Simulation summary

According to DFT-r2SCAN, PtV$_{7}$ (space group I4/mmm, tetragonal) has a spin polarisation of the current, negative for the minority spin of 0.0 %. According to r2SCAN with spin-orbit coupling, GeNiS (space group R3, rhombohedral) has a spin splitting at the valence edge in r2SCAN of 20 meV, a spin splitting at the conduction edge in r2SCAN of 15 meV and a valley splitting of the valence edge in r2SCAN of 20 meV. At the r2SCAN+rVV10 level, TlAuBr4 (space group C2/c) shows a formation energy of -0.48 eV/atom. According to DFT-r2SCAN, Nb$_{3}$Os$_{2}$Re (space group P-3m1, trigonal) (ISPIN = 1) has a volume of 16.1 Å³/atom. At the anisotropic Eliashberg theory in r2SCAN level, CuPtSb (space group F-43m, cubic) shows a superconducting temperature by anisotropic Eliashberg theory in r2SCAN of 3.3 K. At the phonons alone in PBEsol, at 300 K level, K2PtC6Sb2 (space group P-3m1) shows a mean free path of electrons at 300 K of 11.8 nm. At the r2SCAN+rVV10 level, Sc$_{2}$Se$_{4}$Sn (space group Pnma, orthorhombic) (remark: without LO-TO splitting) shows a highest zone-center phonon frequency of 292 cm-1. At the DFT-HSE06 level, CsAsCl6 (space group P1) shows a computed least direct gap of 3.84 eV. According to DFT-r2SCAN, BeP (space group C2/m) has a net magnetic moment of 0.00 μB/atom. At the r2SCAN with spin-orbit coupling level, I$_{2}$Pb$_{3}$Se$_{3}$Sn (space group P3m1, trigonal) shows a Rashba coefficient of the conduction edge in r2SCAN of 0.96 eV Å, a share of the conduction edge's spins on one axis in r2SCAN of 50 %, an overall share of the conduction edge's spins on one axis in r2SCAN of 50 % and a valley splitting of the valence edge in r2SCAN of 0.000 meV. At the DFT-r2SCAN level, Rb2TlIBr2 (space group P-3m1) shows a density of 4.99 g/cm³, an energy above competing phases of 42 meV/atom and a cohesive energy of 2.78 eV/atom. At the DFT-r2SCAN level, O$_{12}$SnSr$_{4}$W$_{2}$ (space group R-3, rhombohedral) shows an energy above competing phases of 12 meV/atom. At the r2SCAN, of the electrons alone, at long wavelengths level, thortveitite-type dimagnesium diphosphate shows a refractive index of 1.623 and a birefringence of 0.033. In experiments on Mg2P2O7 (monoclinic, P21/c), the refractive index is 1.604 (at 589 nm, anisotropic crystal). According to PBEsol, quasi-harmonic to first order, LiRh2Sb (space group Fm-3m) has a mean linear thermal expansion at 300 K by PBEsol of 10.3 10⁻⁶/K, a mean linear thermal expansion from 300 to 1000 K by PBEsol of 11.1 10⁻⁶/K, a mean Grüneisen parameter at 300 K by PBEsol of 1.94 and a thermal pressure coefficient at 300 K by PBEsol of 5.14 MPa/K. According to r2SCAN+rVV10, CuKTe$_{2}$ (space group P4/nmm, tetragonal) has a least plasma energy over polarisations of 0.21 eV, a share of sunlight that a flat surface absorbs of 43 %, a plasmonic quality −ε1/ε2 at 633 nm of 1.32 and a reflectance at 633 nm of 61 %. At the DFT-r2SCAN level, Cs$_{3}$F$_{6}$La (space group R-3, rhombohedral) shows an electronic permittivity of 2.12, a lowest optical vibration of 41 cm⁻¹ and a top vibration frequency of 426 cm⁻¹. At the DFT-r2SCAN level, IrSnTi (space group F-43m, cubic) shows a shear modulus of 42 GPa and a Young's modulus of 116 GPa. According to r2SCAN+rVV10, AgAsRb$_{2}$ (space group Cmcm, orthorhombic) has a net magnetic moment of 0.00 μB/atom. At the PBEsol against the same structure level, BaSi2 (space group P6/mmm) (compare: structure) shows an energy in PBEsol above the lower structure in its try's report of -14 meV per atom. At the HSE06+D3 level, Hg3ZrSe2Cl6 (space group P21/c) shows a formation energy of -1.21 eV/atom. At the DFT-r2SCAN level, ZnGa$_{2}$O$_{4}$ (zinc gallium oxide) (space group Imma, orthorhombic) shows a holes' distance to the next band at their edge of 0.20 eV, an electrons' least distance to the next band, among the states near their edge of 2.76 eV and a holes' least distance to the next band, among the states near their edge of 0.13 eV. According to Boltzmann equation in r2SCAN, zircon (ZrSiO$_{4}$) (temperature: 300, grain: 20) has a mean lattice thermal conductivity at 300 K by the Boltzmann equation in r2SCAN of 21.46 W/(m K) and a lattice thermal conductivity in r2SCAN at 300 K in grains of 20 nm of 7.4 W/(m K). In the lab, ZrSiO4 (I41/amd) shows a thermal conductivity of 0.05 W/(cm K) (zircon, ceramic). According to DFT-r2SCAN, KZn(SO4)Cl (space group P21) has a volume of 17.6 Å³/atom. According to DFT-r2SCAN, WFeGe (space group F-43m) has a net magnetic moment of 0.00 μB/atom. At the DFT-HSE06 level, FInSe (space group C2/m, monoclinic) shows a computed band gap of 1.86 eV. At the G0W0 from r2SCAN level, AlIn$_{3}$Se$_{6}$ (space group Cm, monoclinic) shows a least direct gap by G0W0 from r2SCAN of 2.09 eV and an excess of the least direct gap over the band gap by G0W0 from r2SCAN of 0.00 eV. At the r2SCAN+rVV10 level, Rb2ZrBr6 (space group Fm-3m) shows a volume of 33.1 Å³/atom. At the DD-r2SCANH level, CaC$_{4}$O$_{4}$ (calcium squarate) (space group C2/m, monoclinic) shows a computed band gap of 5.42 eV. According to r2SCAN+rVV10, AgCd$_{2}$F$_{6}$Nb (space group P-31m, trigonal) has a formation energy of -2.34 eV/atom. According to DFT-HSE06, K$_{2}$Te$_{2}$Zn (space group Ibam, orthorhombic) has a computed band gap of 2.89 eV. Measurements on it find a band gap of 3.0 eV (powder, optical). At the DFT-r2SCAN level, Ba$_{2}$CuO$_{4}$ (space group I4/mmm, tetragonal) shows a net magnetic moment of 0.00 μB/atom. According to DFT-r2SCAN, monoclinic dibarium magnesium disilicate has a formation energy of -3.22 eV/atom.